hexagonal HoMnO3 (P63cm) / HSEsol (remark: 4f moments left out) / spin moment of Mn: 3.20 μB [experimental value: ordered moment 3.1 μB (for Mn, roughly, at 2 K, by neutron diffraction, on a powder)]
post-perovskite CaPtO3 / r2SCAN0 / lattice constant a: 3.101 Å / lattice constant b: 9.883 Å / lattice constant c: 7.286 Å [experimental value: a = 3.126, b = 9.92, c = 7.351 Å (diffraction, on the paper's own axes)]